DFT results

GGA-PBE predicts that iridium platinum cobalt silicide (IrPtCo2Si4) (space group Pm) (2:2 superlattice) has a calculated electronic band gap of 0.00 eV.
PBE+D3(BJ) gives an isolated sheet of titanium(IV) selenide (TiSe2) (180°-twisted bilayer with Se directly above non-interfacial Se) an a-axis length of 3.475 Å, a mean nearest-neighbour distance of 2.545 Å, a z_max − z_min of the atomic positions of 9.223 Å and a distance between the centres of the two layers of 6.084 Å.
r²SCAN gives HfTiNb2N4 (space group P2/m) a volume of 10.7 Å³/atom.
r2SCAN+D3(BJ) predicts that Hf2S2SeTe (space group Cm) has an a-axis length of 26.03 Å, a b-axis length of 3.715 Å, a c-axis length of 6.450 Å, a theoretical density of 6.866 g/cc, a mean nearest-neighbour distance of 2.612 Å and an interaxial angle β in the conventional cell of 103.2 deg.
MACE-MPA-0 (machine-learned potential) predicts that Fe2SbTe (space group P-6m2) has a ΔE_f of 0.03 eV/atom.
PBE+D3(BJ) predicts that calcium magnesium cadmium chloride (CaMgCd2Cl8) (space group P21/m) (2:2 superlattice) has a theoretical density of 3.205 g/cc, a mean nearest-neighbour distance of 2.604 Å, an a-axis length of 6.642 Å, a b-axis length of 3.842 Å, a c-axis length of 23.36 Å and an interaxial angle β in the conventional cell of 95.34 deg.
GGA-PBEsol gives gallium aluminum indium oxide (Ga2AlInO6) (space group Cm) (1:1 superlattice) a volume of 11.2 Å³/atom.
PET-MAD-S 1.6 (machine-learned potential) predicts that CaF2-type cobalt disilicide has a volume of 12.5 Å³/atom. In the lab, CoSi2 (Fm-3m) shows a volume of 12.87 Å³/atom (diffraction).
GGA-PBEsol gives intermetallic PdAuSn4Bi4 (space group P2221) (2:2 superlattice) a volume of 26.2 Å³/atom.
GGA-PBEsol gives HfZrS2TeSe (space group Pm) (1 + 1 superlattice) (remark: doubtful: it includes the strain energy of another functional's geometry) a ΔE_f of -1.39 eV/atom.
DFT-LDA gives zirconium tungsten tin selenide (ZrWSn2Se8) (space group C2/m) a volume of 24.3 Å³/atom.
GGA-PBE gives hafnium scandium nitride (HfScN2) (space group P4/mmm) (1:1 superlattice) a K_0 of 235 GPa.
BLYP predicts that La2MnCoSiGe (space group Pm) (2:2 superlattice) (remark: doubtful: the average over energy may be far from the value at the Fermi level itself, and can even change the other way) has a D(E) averaged from about 0.4 eV below to about 0.4 eV above E_F of 0.852 states/eV per atom and a spin polarisation near the Fermi level of -20.09 %.
PET-OMat-S (machine-learned potential) gives Co3SiGe (space group P-6m2) (1:1 superlattice) an isotropic shear modulus μ (Hill approximation) of 56.38 GPa, a modulus of elasticity (Hill average) of 152.8 GPa, a C11 of 261.1 GPa, a C12 of 139.1 GPa, a C13 of 114.1 GPa and a C33 of 325.1 GPa.
HSE gives an isolated sheet of stannic sulfide (SnS2) (bilayer, one layer rotated by 180°, S directly above S) a calculated smallest valence-to-conduction band gap at the same k-point of 2.561 eV.
DFT-LDA gives Ti2PdPtGeSi (space group Pmm2) (1:1 superlattice) a volume of 16.5 Å³/atom.